Calculations on BePb4S3Se2 in I4/mmm with DFT (PBEsol) yield a hole mass (harmonic mean over directions) of 0.416 m_e.
Calculations on dizirconium carbide (Zr2C) in Pnma, #62 with GAM yield a density of states within about 0.4 eV of the Fermi level of 0.638 states/eV per atom.
With rev-vdW-DF2, we obtain for Hf2VSe4Te2 in C2/m, #12 a density of states within about 0.2 eV of the Fermi level of 0.566 states/eV per atom, a spin polarisation near the Fermi level of 69.43 % and a largest spin moment on one atom of 1.410 μB.
Calculations on ScHf2Fe9 in R-3m with PET-OMat-S (machine-learned potential) yield a bulk modulus of 117 GPa.
With r2SCAN meta-GGA, we obtain for LuCoC2 in P4/nmm, #129 a bulk modulus of 208 GPa.
Calculations on Au2CuIn in Fm-3m with r2SCAN meta-GGA yield a formation energy of -0.10 eV per atom.
With HSE06 hybrid DFT, we obtain for NaBrF2 in R-3m, #166 ((0001) biaxial strain, ε = -1.2%) an onset of strong absorption (10 per μm) of 6.694 eV, a reflectance at 589 nm of 4.797 %, a refractive index at 589 nm of 1.561, an extinction coefficient at 589 nm of 0.000, a refractive index at 193 nm of 1.991 and an extinction coefficient at 193 nm of 0.035.
Calculations on Si2H6Zn in P21/c with HSE06+D3 yield a calculated band gap of 3.50 eV.
With DFT (PBEsol), we obtain for Y4PdNi2Zn in R-3m, #166 an elastic constant C33 of 132.3 GPa, an elastic constant C44 of 32.51 GPa, a Poisson's ratio (Hill average) of 0.332, a longitudinal speed of sound in a polycrystal of 4.436 km/s, a transverse speed of sound in a polycrystal of 2.226 km/s and an elastic Debye temperature of 274.1 K.
With DFT-LDA, we obtain for scandium trifluoride (ScF3) in Pm-3m, #221 (ε_[110] = -3%, uniaxial) an energy relative to the unstrained cell of 3.094 meV/atom and a uniaxial stress, positive in tension of -1.907 GPa.
With WC, we obtain for NiZn2In in P6_3/mmc, #194 a density of states within about 0.2 eV of the Fermi level of 0.292 states/eV per atom.
With PBEsol+SOC, we obtain for VSn3Se8 in P-3m1, #164 a density of states within about 0.4 eV of the Fermi level of 0.547 states/eV per atom, a largest spin moment on one atom of 1.226 μB and a largest orbital moment on one atom, in size of 0.020 μB.
In the lab, C20H8Cl2Mn2O8S2 (P-1) shows a = 8.247, b = 8.872, c = 9.558 Å (single crystal, 133 K, single-crystal X-ray diffraction, on the paper's own axes). Calculations on C20H8Cl2Mn2O8S2 in P-1, #2 with r2SCAN+rVV10 yield a lattice constant a of 8.087 Å, a lattice constant b of 8.724 Å, a density of 1.921 g/cm³ and a mean distance to the nearest neighbour of 1.233 Å.
Calculations on Cu7Sn3 in C2/m, #12 (ε_[001] = +1.5%, uniaxial) with PET-OMat-S (machine-learned potential) yield a volume of 15.3 Å³ per atom.
With SCAN, we obtain for K2SBr3F3 in Fmm2, #42 (remark: doubtful) an electron effective mass of 1.91 electron masses.
With TASK, we obtain for As2SeO6 in Ccce an onset of strong absorption (10 per μm) of 3.331 eV, a reflectance at 589 nm of 19.83 %, a refractive index at 589 nm of 2.606, an extinction coefficient at 589 nm of 0.009, a refractive index at 193 nm of 2.377 and an extinction coefficient at 193 nm of 1.635.